Calculated properties

trigonal Ni3S2 (space group #154) by r2SCAN meta-GGA => ΔEf -0.30 eV per atom [measured: Ni3S2 (R32): formation enthalpy -216 kJ/mol, or -0.448 eV per atom (give or take 0.017, at 298 K, by oxide-melt solution calorimetry)]
triclinic Zr3N3ICl3 (space group #2) by HSE06 hybrid DFT => theoretical energy band gap 1.81 eV